Calculated properties

PET-OMat-S (machine-learned potential) run on Cu4NiPt5 (P4/mmm) finished: formation energy from the elements = -0.12 eV per atom
r2SCAN run on CCrN2Ti2 (Fmm2), 12 GPa finished: magnetic moment = 0.00 μ_B/atom
HSE06+D3 run on Bi2OS2 (P4/nmm), -1.5% biaxial strain in the (001) plane finished: computed minimum direct band gap = 1.324 eV, strain energy per atom = 6.564 meV atom⁻¹, avg. in-plane stress (+ = tension) = -3.107 GPa [experiment: unstrained Bi2OS2 (tetragonal layered, CeOBiS2 type, P4/nmm): band gap = 0.99 eV (powder, diffuse reflectance)]
PBEsol run on Cd2HgZnTe4 (Cm), +3% shear strain between [001] and [010] finished: strain energy per atom = 1.644 meV atom⁻¹, shear stress = 0.537 GPa